Compound & Symmetry & Case & Functional & Remark & Result & lab value \\
\hline
In₂PbP₂ & Cmcm, no. 63 & -0.8% uniaxial strain along [100] & PBEsol & - & ΔE vs. the undeformed cell 0.686 meV/atom; uniaxial stress (tension positive) -1.016 GPa & - \\
Sr2VPtO6 & P4/mmm & - & PET-OMat-S (machine-learned potential) & - & compression modulus 165 GPa & - \\
GaAl₂Sb₂As & Imm2, no. 44 & +1.5% biaxial strain in the (001) plane, other dimensions held & PBE & - & calculated band-gap energy 0.3 eV & - \\
tetragonal perovskite SrRuO₃ & I4/mcm, no. 140 & -3% biaxial strain in the (001) plane & rVV10 & - & net magnetization 0.4 Bohr magnetons per atom & unstrained SrRuO3 (orthorhombic perovskite, Pnma): saturation moment per atom 0.32 μB (single crystal, magnetization) \\
hexagonal graphite (C) & - & - & GFN1-xTB (tight binding) & - & lowest optical-branch frequency at the BZ center (negative for an imaginary mode) 21.67 cm⁻¹ & - \\
IrCuAl₂ & P4/mmm, no. 123 & on the lattice of CoCuAl2 & MS2 & - & near-Fermi-level density of states (DOS, window half-width ≈ 0.2 eV) 0.242 states/eV per atom; mean carrier speed at the Fermi energy 7.724 10⁵ m/s & - \\
Fe3CoNi8 & P2/m & - & EAM (force field) & - & compression modulus 159 GPa & - \\
InB₅As₆ & Amm2, no. 38 & at 6 GPa & rev-vdW-DF2 & - & longest As bond length in the first coordination shell 2.073 Å; volumetric change -13.54 % & - \\
In7As3Sb4 & Cm & - & r2SCAN & - & heat of formation -0.3 eV atom⁻¹ & - \\
InSb-I & - & +1% uniaxial strain along [110] & PBE & - & ΔE vs. the undeformed cell 0.542 meV/atom; uniaxial stress (tension positive) 0.495 GPa & - \\
PbGeSSe & Pm, no. 6 & -2.4% biaxial strain in the (001) plane & PBE0 & - & calculated direct gap E_g,dir 1.771 eV & - \\
HfCoNi₂Si₄ & Pm, no. 6 & -2% uniaxial strain along [100] & PBEsol & - & longest Co bond length in the first coordination shell 2.519 Å; average lateral strain 0.849 % & - \\
Ba₂ScTaO₆ & P4/mmm, no. 123 & - & revPBE & doubtful: it includes the strain energy of another functional's geometry & heat of formation -3.1 eV atom⁻¹ & - \\
CaRh2 & Fd-3m & at 2.5 GPa & WC & - & average volume per atom 17 Å^3/atom & - \\
Cd₄S₃Se & P3m1, no. 156 & - & r2SCAN & - & compression modulus 58 GPa & - \\
ScCuO₂ & P3m1, no. 156 & - & r2SCAN & - & conduction-band effective mass 0.48 m0 & - \\
γ-ZnCl₂ & - & - & PBE+D3(BJ) & without LO-TO splitting & highest-frequency Γ mode without LO–TO splitting 309 cm⁻¹ & - \\
rhodochrosite (MnCO3) & R-3c & - & MS2 & - & net magnetization 0.0 Bohr magnetons per atom & - \\
LaScO₃ & P3m1, no. 156 & - & LDA & - & hole conductivity effective mass (directional harmonic mean) 2.047 m0 & - \\
alpha-MnTe & P63/mmc & - & PBEsol & doubtful & near-Fermi-level density of states (DOS, window half-width ≈ 0.2 eV) 0.161 states/eV per atom & - \\
CuAu-I GaAlAs₂ & - & - & PBE+D3 & - & calculated band-gap energy 1.0 eV & - \\
Ge₉Si₇ & Pm, no. 6 & +2.4% biaxial strain in the (100) plane & PBEsol & doubtful & ΔE vs. the undeformed cell 13.20 meV/atom & - \\
NiAl₂ & P2₁/m, no. 11 & +3.38% shear strain between [100] and [010] & PBE & - & near-Fermi-level density of states (DOS, window half-width ≈ 0.2 eV) 0.444 states/eV per atom; ΔE vs. the undeformed cell 0.919 meV/atom; shear stress 0.701 GPa & - \\
ZrGeO₄ & C2/m, no. 12 & - & MACE-MPA-0 (machine-learned potential) & - & lowest optical-branch frequency at the BZ center (negative for an imaginary mode) 81.40 cm⁻¹ & - \\
ZrSnHf₂Si₄O₁₆ & Immm, no. 71 & - & r2SCAN+D3(BJ)-ATM & - & hole conductivity effective mass (directional harmonic mean) 1.628 m0 & - \\
SrAsFeReO₆ & R3, no. 146 & - & PET-OMat-S (machine-learned potential) & - & G_H 14.35 GPa; Young's modulus (Voigt–Reuss–Hill average) 40.29 GPa; C11 112.3 GPa; C12 91.88 GPa; C13 40.44 GPa; C33 86.87 GPa & - \\
FeNi₂O₃ & P3̄m1, no. 164 & +0.8% biaxial strain in the (10-10) plane & PBEsol & not the ground state & net magnetization 1.2 Bohr magnetons per atom & - \\
CuS & P4₂/mmc, no. 131 & - & PBEsol & - & heat of formation -0.2 eV atom⁻¹ & CuS (P63/mmc): formation enthalpy -53.1 kJ/mol (298 K) \\
Ag₂CeAs₂ & P3̄m1, no. 164 & - & PET-OMat-S (machine-learned potential) & - & compression modulus 75 GPa & - \\
In3GaSe3S & P3m1 & +2.25% biaxial strain in the (0001) plane, other dimensions held & PBE+D3(BJ) & doubtful: the gap is so narrow that the bands may be crossed or inverted & calculated band-gap energy 0.1 eV & - \\
KTaO₃ & Pm3̄m, no. 221 & +0.8% biaxial strain in the (001) plane & PBE & - & average electronic part of the relative permittivity 5.386; long-wavelength refractive index n_∞ averaged over polarisation directions 2.321; birefringence n_∥ − n_⊥ relative to the optic axis -0.009 & unstrained KTaO3 (Pm-3m): electronic permittivity 4.592; unstrained KTaO3 (cubic perovskite, Pm-3m): refractive index 2.24 (at 633 nm, 298 K) \\
ZrSn₃Se₈ & R3̄m, no. 166 & on the lattice of ZrSn3S8 & r2SCAN & doubtful & near-Fermi-level density of states (DOS, window half-width ≈ 0.4 eV) 0.136 states/eV per atom & - \\